First-principles data

Within PBEsol, Sc5Pt4Sn [P4/mmm, no. 123] ([100] axis strained by +2.4%, remaining dimensions unchanged) is found to have a density of states within about 0.2 eV of the Fermi level of 0.653 states/eV per atom and a uniaxial stress, positive in tension of 2.910 GPa.

Cs2KHS2O8 [C2/m, no. 12] was studied in PBEsol, where its elastic Debye temperature equals 209.9 K.

In experiments on LuNiSb (F-43m), a = 6.219 Å (diffraction). MgAgAs-type LuNiSb was studied in PBEsol, where its density equals 9.983 g/cm³, its mean distance to the nearest neighbour equals 2.678 Å, its lattice constant a equals 6.184 Å and its mean distance from the Lu site to its 4 nearest neighbours equals 2.678 Å.

RhNi2Cu2Al5 [P4mm, no. 99] ((001) plane strained biaxially by -0.5%) was studied in SevenNet-l3i5 (machine-learned potential), where its volume equals 12.8 Å³ per atom.